Computed values

r2SCAN meta-GGA run on HfZrN2 [P-6m2], neutral Hf vacancy, 36-atom cell finished: mean outward displacement of first-shell atoms from the defect site = 0.122 Å, maximum change in position of a host atom = 0.126 Å
DFT (PBEsol) run on AuCuSn8 [C222], (100) surface, 9.7 Å film finished: density of states within about 0.2 eV of the Fermi energy = 0.492 states/eV per atom
DFT (PBE) run on InGa₂As₂Bi [P3m1] (remark: doubtful) finished: density of states within about 0.4 eV of the Fermi energy = 0.177 states/eV per atom
DFT (PBEsol) run on In₂GaN₂As [Imm2], (010) slab, d_slab = 5.6 Å finished: average nearest-neighbor distance ⟨d_NN⟩ = 2.133 Å, slab thickness d between the centres of the outermost atoms = 4.699 Å, minimum atomic pair distance r_min = 1.929 Å
DFT (PBEsol) run on ferroelectric LiNbO₃, (112̄0) slab, d_slab = 10.3 Å finished: average nearest-neighbor distance ⟨d_NN⟩ = 1.878 Å, slab thickness d between the centres of the outermost atoms = 9.627 Å, minimum atomic pair distance r_min = 1.767 Å
r2SCAN meta-GGA run on WMoGeSi₃ [Amm2] finished: heat of formation = -0.26 eV/atom
PBE0 run on Cs2SnBr2I4 [I4/mmm] finished: theoretical max. energy gap near E_F = 2.348 eV, theoretical gap between the highest occupied and lowest unoccupied levels = 1.976 eV; vs lab value: Cs2SnBr2I4 (alloy, Fm-3m): band gap 1.4 eV (film, from diffuse reflectance spectra)
RPBE run on HfTiZr₂O₈ [I4̄2m], neutral Hf interstitial (Hfᵢ), 24 atoms per supercell, pure elements as reference (remark: doubtful: it includes the strain energy of another functional's geometry) finished: formation enthalpy = 4.10 eV
DFT (PBE) run on Fe₂B [I4/mcm] finished: net magnetization = 1.23 μ_B/atom; vs lab value: saturation moment per atom 1.28 μB (Al2Cu type, bulk magnetic measurements)
DFT (PBEsol) run on parkerite-type Rh₃Bi₂S₂, Sn on the Bi site (SnBi) (site 1 of 2), with 25% tin finished: length of lattice vector a = 11.24 Å, cell parameter along the b axis = 8.244 Å, average distance from the dopant site to its 6 nearest neighbors = 2.812 Å, per-atom volume change ΔV/V_0 = -1.314 %
DFT (PBEsol) run on SiGeC₂ [P4/mmm], (110) slab, d_slab = 6.4 Å finished: workfunction = 4.53 eV
r²SCAN+rVV10 run on α-GeSe [Pnma], sheet, 4 layers finished: E_vac − E_CBM = 3.73 eV; vs lab value: GeSe (Pnma): electron affinity 4.27 eV (ionisation energy less the band gap)
PBE+D3(BJ) run on Sn₃S₂Se₄ [C2/m], two-dimensional crystal, 1L finished: heat of formation = -0.34 eV/atom
DFT (PBE) run on AlBN₂ [Cm], (010) slab, d_slab = 5.4 Å finished: surface energy σ = 1.47 J/m^2
DFT (PBEsol) run on InGaZnO₄ [R3m], (112̄0) slab, d_slab = 8.2 Å finished: ionization energy = 6.03 eV
optB88-vdW run on Sn₄S₅TeSe₂ [Cm], Bi on the S site (BiS) (site 4 of 4), on 1 of 10 sublattice sites finished: density of states within about 0.4 eV of the Fermi energy = 0.224 states/eV per atom
MEAM (force field) run on Cr₃Fe [Fm3̄m] (remark: not the ground state) finished: V/N = 11.9 Å³ per atom
MS2 run on InAs, (001) thin film, ~14 Å thick finished: density of states within about 0.2 eV of the Fermi energy = 0.614 states/eV per atom
DFT (PBEsol) run on L12 FePd3 [Pm-3m] finished: net magnetization = 1.08 μ_B/atom; vs lab value: saturation moment per atom 1.1 μB (magnetic induction)
DFT (PBE) run on ScCuTe₂ [P3m1], (112̄0) slab, d_slab = 8.5 Å finished: surface energy σ = 0.36 J/m^2
rev-vdW-DF2 run on beta-Sn₃N₄ (remark: doubtful: the gap is so narrow that the bands may be inverted) finished: effective mass of electrons = 0.10 m_0
r²SCAN+rVV10 run on CdI2-type HfS₂, two-dimensional crystal, thickness of 2 layers finished: ionization energy = 6.66 eV
MACE-MPA-0 (machine-learned potential) run on FeCoSi4 [R-3m] finished: B_0 = 163 GPa
DFT (PBE) run on CuAlSi2N4 [I-4] finished: length of lattice vector a = 4.373 Å, length of lattice vector c = 8.384 Å
rigid-ion Morse (force field) run on Li₈SiGeO₈ [Amm2] finished: polycrystalline transverse sound velocity = 3.932 km s⁻¹, Debye temperature derived from elastic moduli = 619.6 K
DFT (PBE) run on Ga5AlP6 [Cm] finished: average nearest-neighbor distance around P (CN = 4) = 2.384 Å
DFT (PBE) run on SrCu2B2O6 [I4/mcm] (remark: not the ground state) finished: V/N = 13.0 Å³ per atom; vs lab value: volume 12.25 Å³/atom (diffraction)
DFT (PBEsol) run on AgS [C2/c] finished: V/N = 19.0 Å³ per atom
DFT (PBEsol) run on cotunnite (PbCl2) [Pnma], (010) surface, 4.5 Å film finished: average nearest-neighbor distance ⟨d_NN⟩ = 2.774 Å, slab thickness d between the centres of the outermost atoms = 2.959 Å, minimum atomic pair distance r_min = 2.760 Å
r2SCAN meta-GGA run on Ir4ZnAlB4 [C2/m], neutral H interstitial, 30-atom cell finished: density of states within about 0.4 eV of the Fermi energy = 0.193 states/eV per atom
r2SCAN meta-GGA run on HgZn₃S₄ [P3m1], Au on the Zn site (AuZn) (site 5 of 6), with 16.7% gold (remark: doubtful) finished: length of lattice vector c = 25.98 Å, average distance from the dopant site to its 4 nearest neighbors = 2.429 Å
DFT (PBEsol) run on NbSi₂ [P3₂12], neutral Nb monovacancy (VNb), Nb-rich environment, 27 atoms per supercell finished: formation enthalpy = 4.11 eV